formula & symmetry & system & experiment & method & remark & result \\
\hline
S₇SeSn₄ & Pm, #6 & - & - & PBE+D3(BJ) & - & lattice constant a 6.385 Å; lattice constant b 3.688 Å; lattice constant c 11.69 Å; density 4.694 g/cm³; mean distance to the nearest neighbour 2.595 Å; β of the conventional cell 90.00 ° \\
SiC & R-3m & -0.8% uniaxial strain along [11-20] & unstrained SiC (phase not stated): density 3.211 g/cm³ (black abrasive grain, 98.7% SiC) & DFT (PBE) & - & lattice constant a 3.094 Å; lattice constant c 16.04 Å; density 3.019 g/cm³; mean distance to the nearest neighbour 1.757 Å; shortest distance from C to its first shell of neighbours 1.611 Å; longest distance from C to its first shell of neighbours 1.611 Å \\
GeO₈SiSn₂ & Imm2, #44 & (001) biaxial strain, ε = -3.6% & - & DFT (PBE) & - & lattice constant a 6.289 Å; lattice constant b 6.322 Å; lattice constant c 6.189 Å; density 6.292 g/cm³; mean distance to the nearest neighbour 1.860 Å; shortest distance from Si to its first shell of neighbours 1.771 Å \\
B₂CaCo₂O₆ & I4cm, #108 & - & - & PBE+U & - & lattice constant a 8.967 Å; lattice constant c 6.089 Å \\
α-cadmium(II) sulfate & Pmn2₁, #31 & - & a = 6.558, b = 4.698, c = 4.719 Å (diffraction, on the paper's own axes), density 4.69 g/cm³ (orthorhombic, 298 K) & DFT (PBE) & - & lattice constant a 6.586 Å; lattice constant b 4.860 Å; lattice constant c 4.888 Å; density 4.426 g/cm³; mean distance to the nearest neighbour 1.622 Å \\
CsKHfF₆ (cesium potassium hafnium fluoride) & P3m1, #156 & (0001) biaxial strain, ε = -1.2% & - & DFT (PBEsol) & - & lattice constant a 6.093 Å; lattice constant c 4.901 Å; density 4.895 g/cm³; mean distance to the nearest neighbour 2.190 Å; shortest distance from Cs to its first shell of neighbours 2.992 Å; longest distance from Cs to its first shell of neighbours 3.176 Å \\
Bi₂SSe₂Sn & Imm2, #44 & +1% axial strain in the [010] direction & - & DFT (PBE) & - & lattice constant a 4.591 Å; lattice constant b 6.135 Å; lattice constant c 11.77 Å; density 7.278 g/cm³; mean distance to the nearest neighbour 2.978 Å; shortest distance from Sn to its first shell of neighbours 2.965 Å \\
TiSnS₄ (titanium tin sulfide) & Imma, #74 & (001) biaxial strain, ε = -3% & - & DFT (PBE) & - & lattice constant a 6.771 Å; lattice constant b 7.212 Å; lattice constant c 10.66 Å; density 3.763 g/cm³; mean distance to the nearest neighbour 2.471 Å; shortest distance from Sn to its first shell of neighbours 2.541 Å \\
Co₄O₈SiTi & P1, #1 & - & - & PBE+U & - & lattice constant a 5.899 Å; lattice constant b 5.899 Å; lattice constant c 10.24 Å \\
HfTaC₂ (hafnium tantalum carbide) & R3̄m, #166 & - & Ta0.5Hf0.5C (alloy, rock salt, Fm-3m): density 13.6 g/cm³ (X-ray diffraction) & DFT (PBE) & - & lattice constant a 3.223 Å; lattice constant c 31.58 Å; density 13.45 g/cm³; mean distance to the nearest neighbour 2.269 Å; shortest distance from Hf to its first shell of neighbours 2.295 Å; longest distance from Hf to its first shell of neighbours 2.316 Å \\
TiW₂NbSi₄ (titanium tungsten niobium silicide) & Pmm2, #25 & - & - & r2SCAN meta-GGA & - & lattice constant a 3.119 Å; lattice constant b 7.945 Å; lattice constant c 4.819 Å; density 8.632 g/cm³; mean distance to the nearest neighbour 2.593 Å \\
HfZr₂SnS₈ (hafnium zirconium tin sulfide) & C2/m, #12 & - & - & DFT (PBE) & - & lattice constant a 12.77 Å; lattice constant b 7.413 Å; lattice constant c 7.423 Å; density 4.234 g/cm³; mean distance to the nearest neighbour 2.573 Å; β of the conventional cell 124.7 ° \\
Al₆InN₇ (aluminum indium nitride) & R3̄m, #166 & pressure: 6 GPa & - & DFT (PBEsol) & - & lattice constant a 2.899 Å; lattice constant c 50.11 Å; density 5.120 g/cm³; mean distance to the nearest neighbour 2.038 Å; mean distance from the Al site to its 6 nearest neighbours 2.028 Å \\
SSeZn₂ & P3m1, #156 & (0001) biaxial strain, ε = +0.5% & - & DFT (PBE) & - & lattice constant a 3.965 Å; lattice constant c 6.462 Å; density 4.563 g/cm³; mean distance to the nearest neighbour 2.395 Å; shortest distance from Se to its first shell of neighbours 2.456 Å; longest distance from Se to its first shell of neighbours 2.488 Å \\
Sc₂InN₃ (scandium indium nitride) & P4/mmm, #123 & +1.5% axial strain in the [001] direction & - & DFT (PBEsol) & - & lattice constant a 3.185 Å; lattice constant c 13.89 Å; density 5.816 g/cm³; mean distance to the nearest neighbour 2.242 Å; shortest distance from N to its first shell of neighbours 2.209 Å; longest distance from N to its first shell of neighbours 2.379 Å \\
K2Te & Fm-3m & at 4 GPa & K2Te (fluorite, Fm-3m) at ambient pressure: a = 8.15 Å (X-ray diffraction), density 2.51 g/cm³ (X-ray) & r2SCAN meta-GGA & - & lattice constant a 7.696 Å; density 2.999 g/cm³; mean distance to the nearest neighbour 3.333 Å; shortest distance from K to its first shell of neighbours 3.333 Å; longest distance from K to its first shell of neighbours 3.333 Å; change in volume -16.91 % \\
Mo₆S₈Sn Chevrel phase & - & +0.8% axial strain in the [0001] direction & unstrained Mo6S8Sn (R-3): a = 9.164, c = 11.38 Å (diffraction) & DFT (PBEsol) & - & lattice constant a 9.032 Å; lattice constant c 11.42 Å; density 5.870 g/cm³; mean distance to the nearest neighbour 2.420 Å; shortest distance from Mo to its first shell of neighbours 2.380 Å; longest distance from Mo to its first shell of neighbours 2.757 Å \\
S₃SeW₂ & P3m1, #156 & - & - & rev-vdW-DF2 & - & lattice constant a 3.202 Å; lattice constant c 12.57 Å; density 8.078 g/cm³; mean distance to the nearest neighbour 2.439 Å \\
CdPbO₂ (cadmium lead oxide) & P2₁/m, #11 & - & - & DFT (PBEsol) & doubtful & lattice constant a 5.196 Å; lattice constant b 3.957 Å; lattice constant c 7.385 Å \\
Sc₂YInO₆ (scandium yttrium indium oxide) & R3, #146 & (0001) biaxial strain, ε = +0.5% & - & r2SCAN meta-GGA & - & lattice constant a 5.525 Å; lattice constant c 14.42 Å; density 5.091 g/cm³; mean distance to the nearest neighbour 2.100 Å; shortest distance from Sc to its first shell of neighbours 2.068 Å; longest distance from Sc to its first shell of neighbours 2.215 Å \\
orthorhombic tridymite (silicon dioxide) & C222₁, #20 & -0.8% axial strain in the [100] direction & SiO2 (C2221): a = 5.034, b = 8.755, c = 8.212 Å (diffraction, on the paper's own axes); unstrained SiO2 (α-tridymite, C2221): density 2.26 g/cm³ (natural mineral) & DFT (PBE) & - & lattice constant a 5.002 Å; lattice constant b 8.902 Å; lattice constant c 8.378 Å; density 2.139 g/cm³; mean distance to the nearest neighbour 1.620 Å; shortest distance from O to its first shell of neighbours 1.616 Å \\
CaSO4 & F-43m & - & CaSO4 (anhydrite, Cmcm): density 3 g/cm³ (from specific gravity) & DFT (PBEsol) & - & lattice constant a 8.458 Å; density 1.494 g/cm³; mean distance to the nearest neighbour 1.595 Å; shortest distance from S to its first shell of neighbours 1.477 Å; longest distance from S to its first shell of neighbours 1.477 Å \\
Fe4Co3Pd & Im-3m & +3% uniaxial strain along [111] & - & DFT-LDA & - & lattice constant a 5.674 Å; density 9.220 g/cm³; mean distance to the nearest neighbour 2.436 Å; shortest distance from Fe to its first shell of neighbours 2.436 Å; longest distance from Fe to its first shell of neighbours 2.517 Å; mean transverse strain -0.746 % \\
Ag₈Cu₃Cr₂O₁₀ (silver copper chromium oxide) & Cm, #8 & - & - & PBE+U & - & lattice constant a 8.411 Å; lattice constant b 14.30 Å; lattice constant c 6.249 Å; β of the conventional cell 115.5 ° \\
MgCo₂Sn₂S₂ (magnesium cobalt tin sulfide) & C2/m, #12 & (001) biaxial strain, ε = -4.5% & - & DFT (PBE) & - & lattice constant a 8.996 Å; lattice constant b 5.420 Å; lattice constant c 5.614 Å; density 6.228 g/cm³; mean distance to the nearest neighbour 2.397 Å; shortest distance from Sn to its first shell of neighbours 2.626 Å \\
beta-bismuth monoiodide & - & +3% axial strain in the [100] direction & BiI (C2/m): a = 14.359, b = 4.423, c = 10.481 Å (single crystal, 302 K, single-crystal X-ray diffraction, on the paper's own axes) & PBE+D3(BJ) & - & lattice constant a 14.90 Å; lattice constant b 4.341 Å; lattice constant c 10.55 Å; density 6.958 g/cm³; mean distance to the nearest neighbour 3.089 Å; shortest distance from Bi to its first shell of neighbours 3.038 Å \\
rocksalt rubidium bromide & - & - & a = 6.85 Å (rock-salt, 298 K), density 3.35 g/cm³ (single crystal, 300 K) & DFT (PBEsol) & - & lattice constant a 6.844 Å; density 3.427 g/cm³; mean distance to the nearest neighbour 3.422 Å \\
GeSb₄SnTe₈ & C2/m, #12 & (100) biaxial strain, ε = -1% & - & rev-vdW-DF2 & - & lattice constant a 27.83 Å; lattice constant b 4.286 Å; lattice constant c 7.442 Å; density 6.385 g/cm³; mean distance to the nearest neighbour 3.022 Å; shortest distance from Sb to its first shell of neighbours 3.011 Å \\
PdNiGe₂ (palladium nickel germanide) & Pmn2₁, #31 & -1% axial strain in the [001] direction & - & DFT (PBEsol) & - & lattice constant a 3.536 Å; lattice constant b 5.547 Å; lattice constant c 5.919 Å; density 8.878 g/cm³; mean distance to the nearest neighbour 2.403 Å; shortest distance from Pd to its first shell of neighbours 2.397 Å \\
intermetallic CeAlSn & I4₁md, #109 & (001) biaxial strain, ε = -2.4% & - & DFT (PBEsol) & - & lattice constant a 4.248 Å; lattice constant c 16.08 Å; density 6.544 g/cm³; mean distance to the nearest neighbour 2.794 Å; shortest distance from Ce to its first shell of neighbours 3.265 Å; longest distance from Ce to its first shell of neighbours 3.466 Å \\
Cl₃In₄P₃ & P1̄, #2 & (001) biaxial strain, ε = -2% & - & PBE+D3(BJ) & - & lattice constant a 4.064 Å; lattice constant b 6.666 Å; lattice constant c 8.819 Å; density 4.602 g/cm³; mean distance to the nearest neighbour 2.539 Å; shortest distance from Cl to its first shell of neighbours 2.593 Å \\
Ge₇Si₂Sn & R3m, #160 & (0001) biaxial strain, ε = +2.25% & - & DFT (PBE) & - & lattice constant a 4.181 Å; lattice constant c 49.78 Å; density 4.517 g/cm³; mean distance to the nearest neighbour 2.487 Å; shortest distance from Si to its first shell of neighbours 2.430 Å; longest distance from Si to its first shell of neighbours 2.524 Å \\